{"compound": "Ti", "space_group": "Im-3m", "method": "PBE", "D_calc [g/cm^3]": 4.630, "average nearest-neighbor distance ⟨d_NN⟩ [Å]": 2.815, "a-axis lattice constant [Å]": 3.250, "mean bond length between the Ti site and its 8 nearest neighbours [Å]": 2.815, "experiment": "density = 4.32 g/cm³ (β, bcc, high-temperature phase, actual measurement temperature unclear), a = 3.306 Å (β, bcc, high-temperature phase)"}
{"compound": "ilmenite-type TaLiO3", "method": "r2SCAN", "remark": "doubtful: it includes the strain energy of another functional's geometry", "formation energy per atom [eV atom⁻¹]": -2.9, "experiment": "TaLiO3 (rhombohedral, R3c): formation enthalpy = -1416 kJ/mol (powder, 298 K, oxide melt solution calorimetry with thermochemical cycle)"}
{"compound": "NiCoFe2", "space_group": "P2/m", "method": "PBE", "density of electronic states g(E) within roughly 0.2 eV on either side of the Fermi level [states/eV per atom]": 0.900, "Fermi velocity averaged over the Fermi surface [10⁵ m/s]": 2.802, "spin polarisation of the electronic states near the Fermi level [%]": -52.73, "largest local magnetic moment (spin contribution) [Bohr magnetons]": 2.506}
{"compound": "LiNbO3-type MgSiO3", "system": "under biaxial strain of -1.2% in the (0001) plane", "method": "PBE", "volume [Å³ per atom]": 8, "experiment": "unstrained MgSiO3 (Pbca): volume = 10.41 Å³/atom (diffraction)"}